Computed values

trigonal C4 Si1 V2 W1 (P3m1) by PET-OMAD-S (machine-learned potential) → elastic constant C44 48.79 GPa, Poisson's ratio (Hill average) 0.364, longitudinal speed of sound in a polycrystal 6.803 km/s, transverse speed of sound in a polycrystal 3.143 km/s, elastic Debye temperature 469.4 K
Al2S2Se (Imm2) by rSCAN → mean electron effective mass 0.40 m_e
orthorhombic ordered Mg0.5Zn1.5OS (Pmm2) by HSE → density 4.845 g/cm³, mean distance to the nearest neighbour 2.102 Å, lattice constant a 3.549 Å, lattice constant b 4.038 Å, lattice constant c 7.570 Å, mean distance from Mg to its nearest neighbour 2.026 Å
orthorhombic nickel boride NiB2 (Pmmn) by HSE → formation energy 0.1 eV/atom
orthorhombic Ga6 N1 P1 Sb4 (Pmm2) by LDA (remark: doubtful: it includes the strain energy of another functional's geometry) → formation energy -0.1 eV/atom
tetragonal VAg3Cu2 intermetallic (P4/mmm) by PET-MAD-S 1.6 (machine-learned potential) (remark: not the ground state) → elastic constant C44 65.11 GPa, Poisson's ratio (Hill average) 0.342, longitudinal speed of sound in a polycrystal 4.393 km/s, transverse speed of sound in a polycrystal 2.155 km/s, elastic Debye temperature 293.8 K
tetragonal WZnAl2 intermetallic (I4/mmm) by GGA-PBEsol → elastic constant C33 346.8 GPa, elastic constant C44 113.1 GPa, Poisson's ratio (Hill average) 0.213, longitudinal speed of sound in a polycrystal 6.043 km/s, transverse speed of sound in a polycrystal 3.648 km/s, elastic Debye temperature 492.5 K
1T-HfSe2, -1.6% uniaxial strain parallel to [1-100] by r²SCAN+D3(BJ) → calculated smallest direct gap 1.616 eV; vs measured: unstrained HfSe2 (1T, P-3m1): smallest direct gap 2.02 eV (reflectivity)